Compound & Symmetry & Case & Functional & Remark & Result & lab value \\
\hline
B20 rhodium monogermanide & P2₁3, #198 & - & r²SCAN & - & unit cell dimension a 4.906 Å & a = 4.859 Å (295 K, powder X-ray diffraction) \\
Zr₃NbC₄ & R3̄m, #166 & - & PET-MAD-S 1.6 (machine-learned potential) & - & atomic volume 12.6 Å³ per atom & - \\
(111) alpha′-Ag₃In surface & Pm3̄m, #221 & 9.8 Å slab & BLYP & - & calculated E_gap 0.00 eV & - \\
(111) fcc nickel surface & - & 12.2 Å slab & GGA-PBE & - & work function Φ 5.03 eV & work function = 5.22 eV (fcc, single crystal, (111) face, thermionic emission) \\
Ta3CrTe3Se5 & - & sheet & r²SCAN & doubtful: it includes the strain energy of another functional's geometry & E_mix (reference: Ta₃CrSe₈ and Ta₃CrTe₈ sheets of the same type) 41.85 meV per atom & - \\
(010) CdZn₂SSe₂ surface & Cm, #8 & 6.1 Å slab & GGA-PBE & - & ionization potential 5.76 eV & - \\
Ga₃PAsSb & Imm2, #44 & P_Sb⁰, supercell of 30 atoms & GGA-PBEsol & - & mean outward NN displacement Δr around the defect -0.200 Å; largest displacement of a host atom 0.210 Å & - \\
(112̄0) CaMgS₂ surface & R3̄m, #166 & 3.8 Å slab & HSE06@PBE & - & calculated E_gap 3.57 eV & - \\
WN & - & (10-10) film, about 8 Å thick, with Ta for the outermost W & PW91 & - & calculated E_gap 0.00 eV & - \\
InBNP & R3m, #160 & - & GGA-PBEsol & - & calculated E_gap 0.00 eV & - \\
molybdic oxide & P4/nmm, #129 & - & GGA-PBE & - & theoretical density 4.015 g/cm^3; average nearest-neighbor distance ⟨dNN⟩ 1.802 Å; unit cell dimension a 5.273 Å; mean Mo–neighbor distance (5 nearest neighbors) 1.863 Å & MoO3 (orthorhombic, Pnma): density = 4.69 g/cm³ \\
InGa₂Al₂As₅ & Cm, #8 & - & GGA-PBE & - & atomic volume 24.8 Å³ per atom & - \\